Task: estimate the DFT-PBE result for double perovskite La2CrFeO6 [R-3] (remark: not the ground state).
Answer: volume 12.2 Å³ per atom

Q: What does DFT-r2SCAN give for barium tetrafluorostannate [P4/nmm]?
A: The computed smallest direct gap is 3.931 eV.

Q: What does SCAN give for ScAlN2 [R-3m] (R-3m chemical order, 12% hetero-pairs) (remark: doubtful: it includes the strain energy of another functional's geometry)?
A: The energy relative to the R-3m order with 25% unlike pairs is 3.502 meV/atom.

Q: What does PET-OMat-S (machine-learned potential) give for Li2BiNbO6 [Fm-3m] (remark: without LO-TO splitting)?
A: The top optical phonon is 837 cm⁻¹.

Task: estimate the DFT-PBE result for simple cubic antimony.
Answer: volume 30.0 Å³ per atom
Experimentally, it has a volume of 31.55 Å³/atom (diffraction).

Q: What does PW91 give for orthorhombic ditungsten carbide?
A: The density of states within about 0.4 eV of the Fermi level is 0.496 states/eV per atom.

Q: What does DFT-PBE give for Pb5Hf4ZrO15 [Cmm2] (+1% biaxial strain in the (001) plane)?
A: The lattice constant a is 5.943 Å, the lattice constant b is 29.71 Å, the lattice constant c is 4.207 Å, the density is 9.306 g/cm³, the mean distance to the nearest neighbour is 2.154 Å and the shortest distance from Zr to its first shell of neighbours is 1.984 Å.

Task: estimate the DFT-PBE result for NaLiS2 [P3m1] (+0.5% biaxial strain in the (0001) plane).
Answer: mean electron mass 0.49 electron masses

Task: estimate the DFT-PBEsol result for Th2FeS5 [C2/c] (nonmagnetic calculation).
Answer: lattice constant a 16.65 Å, lattice constant b 5.513 Å, lattice constant c 7.010 Å, density 7.076 g/cm³ and mean distance to the nearest neighbour 2.494 Å

Task: estimate the DFT (LDA) result for a two-dimensional crystal of GaSbSe3 (+1% in-plane biaxial strain) (remark: doubtful).
Answer: density of states within about 0.2 eV of the Fermi level 0.253 states/eV per atom

Task: estimate the DFT-r2SCAN result for PbSc2B2O7 [R32] (+2% uniaxial strain along [0001]).
Answer: mean transverse strain -0.708 %

Task: estimate the DFT-PBEsol result for InAlPAs [Pmm2] (remark: doubtful).
Answer: mean electronic relative permittivity 10.63 and long-wavelength refractive index (mean over directions) 3.261

Q: What does DFT-r2SCAN give for BaTeO4 [F-43m] (remark: doubtful: it includes the strain energy of another functional's geometry)?
A: The energy of formation is -1.52 eV per atom.

Q: What does DFT-PBE give for ZrRuN2 [R-3m] (-2% biaxial strain in the (0001) plane)?
A: The computed band gap is 0.19 eV.

Task: estimate the DFT-PBEsol result for InGaAlAs3 [Cm] (-1% axial strain in the [001] direction).
Answer: volume 24.4 Å³ per atom

Task: estimate the revPBE result for Ti3Mn3Sn2 [P-6m2] (+1% axial strain in the [0001] direction) (remark: doubtful).
Answer: net moment 0.73 μB per atom